Simulation summary

Crystal  Space group  Case  measured  Method  Remark  Result
tetragonal CaAu4In2  No. 139  -2% (100) biaxial strain  -  HSE06  -  computed band-gap energy 0.00 eV
orthorhombic Mn3Pt4Ni  No. 65  -  -  GGA-PBEsol  -  longest center-to-vertex distance in the Mn coordination polyhedron 2.724 Å
cubic Li9NTe3  No. 221  -  -  BEEF-vdW  -  formation enthalpy -0.83 eV atom⁻¹
tetragonal Nb2TaVPb4Sb4  No. 107  -  -  GGA-PBEsol  -  formation enthalpy 0.24 eV atom⁻¹
Ca2TeCl2  P-3m1  -  -  LDA  without LO-TO splitting  highest-frequency Γ mode without LO–TO splitting 230 cm⁻¹
trigonal RbMgIrCl6  No. 149  -  -  GGA-PBEsol  -  formation enthalpy -1.35 eV atom⁻¹
β-HgS  -  uniaxial strain ε = -1.2% along [111]  unstrained HgS (F-43m): volume 25.05 Å³/atom (diffraction)  r²SCAN-L  -  volume per atom 26.6 Å³ per atom
trigonal LuCuZnAs2  No. 156  -  -  PET-MAD-S 1.6 (machine-learned potential)  -  formation enthalpy -0.75 eV atom⁻¹
orthorhombic Pb3CdSSe3  No. 44  uniaxial strain ε = +2% along [100]  -  mTASK  -  direction-averaged hole mass mh (harmonic mean) 0.269 m_e
triclinic C14H16Ag2N6O8  No. 2  -  -  evGW@r²SCAN  -  computed lowest direct bandgap 6.194 eV
tetragonal V2Al  No. 139  -  -  RPA@r²SCAN  -  formation enthalpy -0.20 eV atom⁻¹
Mn3Sn2  Pnma  -  -  HSE06  doubtful  volume per atom 20.8 Å³ per atom
orthorhombic Be5STe4  No. 44  -  -  GGA-PBEsol  -  formation enthalpy -0.45 eV atom⁻¹
trigonal Ti3SbO2  No. 164  pressurized to 9 GPa  -  r²SCAN  -  volume per atom 12.2 Å³ per atom
Ti6Ga2C  Fm-3m  -  -  r²SCAN  doubtful  formation enthalpy -0.53 eV atom⁻¹
orthorhombic Zr3NiGe2Si2  No. 25  constrained to the Ti3NiGe2Si2 lattice  -  r²SCAN  -  average nearest-neighbour interatomic distance 2.465 Å; average distance from the Zr site to its first coordination shell 2.816 Å
Sc5Pt4Sn  P4/mmm  +2.4% uniaxial strain along [100]  -  vdW-DF-cx  -  N(E) within ~0.2 eV of EF 0.662 states/eV per atom
trigonal Pt2In3  No. 164  uniaxial strain ε = -2% along [11-20]  -  r²SCAN  -  average strain perpendicular to the loading direction 0.751 %
CP2OSe2  P212121  -  -  rev-vdW-DF2  -  energy at which optical absorption first reaches 10 per micrometre 1.148 eV; power reflection coefficient at 589 nm 31.02 %; refractive index at 589 nm 3.106; k at 589 nm 1.072; refractive index at 193 nm 1.638; k at 193 nm 1.243
tetragonal Ti3HfCN3  No. 123  uniaxial ε_[110] = +4.5%, ε⊥ = 0  -  PET-OMat-S (machine-learned potential)  -  strain energy 28.78 meV per atom; stress along the uniaxial loading direction (positive for tension) 19.15 GPa
monoclinic InAl3P2SbAs  No. 8  +2% (100) biaxial strain  -  GGA-PBEsol  -  volume per atom 24.9 Å³ per atom
cubic SnGe5N8  No. 216  constrained to the SnSi5N8 lattice  -  r²SCAN  -  direction-averaged hole mass mh (harmonic mean) 0.891 m_e; Voigt–Reuss–Hill shear modulus 174.3 GPa; Young's modulus (Voigt–Reuss–Hill average) 460.6 GPa; elastic constant C11 566.2 GPa; elastic constant C12 362.0 GPa
orthorhombic LaRu2Si  No. 63  pressurized to 4 GPa  -  PET-MAD-S 1.6 (machine-learned potential)  -  volume per atom 18.5 Å³ per atom
cubic Cu3AsS4  No. 215  -  Cu3AsS4 (phase not stated): band gap 1.24 eV (298 K)  PBEsol+D3(BJ)  -  computed band-gap energy 0.00 eV